WMo2 (Fmmm, No. 69), (010) facet, 4.4 Å thick layer by PBEsol => surface energy per unit area 3.12 J m-2
In3GaTe4 (I-42m), (100) surface, 8.2 Å film by LDA => valence band maximum below the vacuum level 5.09 eV
BN (Fmm2, No. 42), freestanding sheet, 4-layer by non-SCC DFTB+LJ (tight binding) => theoretical band-gap energy 3.77 eV [experiment: BN (hexagonal, P63/mmc): band gap = 5.9 eV (monolayer, 298 K, approximate value)]
O3-NaCoO2 (R-3m, No. 166), (11-20) facet, 8.8 Å thick layer by PBE => E_vac − E_F 3.34 eV
ordered Ta0.5Nb0.5C (C2/m, No. 12), (010) facet, 6.3 Å thick layer by r2SCAN => mean density of states in a window of roughly ±0.2 eV centred on E_F 0.392 states/eV per atom
rosiaite-type SrSb2O6 by PET-OMat-S+D3(BJ) (machine-learned potential) => volume 14.7 Å^3/atom [experiment: volume = 14.35 Å³/atom (294 K, diffraction)]
1T-HfSe2, freestanding sheet, thickness 1 layer by PBE+D3(BJ) => theoretical E_g (direct) 1.457 eV [experiment: bulk HfSe2 (1T, P-3m1): smallest direct gap = 2.02 eV (reflectivity)]
TaSn2S5Se (Cm), sheet, 2 layers by PBE+D3(BJ) => E_vac − E_F 5.76 eV
Co3Pd (Imm2, No. 44) by LDA => mean density of states in a window of roughly ±0.2 eV centred on E_F 0.920 states/eV per atom, average v_F 3.230 10⁵ m/s, spin polarization ratio near the Fermi energy -68.42 %, maximum site-projected spin moment 1.687 μB
AlInGa4N6 (Cm) by SevenNet-l3i5+D3(BJ) (machine-learned potential) => E_f -0.64 eV per atom
GeSSe, substitutional I impurity at the S site in a sheet, 1-in-12 replacement by optB86b-vdW (remark: doubtful: it includes the strain energy of another functional's geometry) => substitution energy -0.63 eV
La5Y3O8H8 (P-4m2, No. 115) by PBE => formation energy referenced to the P4/nmm phases of LaOH and YOH 17.99 meV atom⁻¹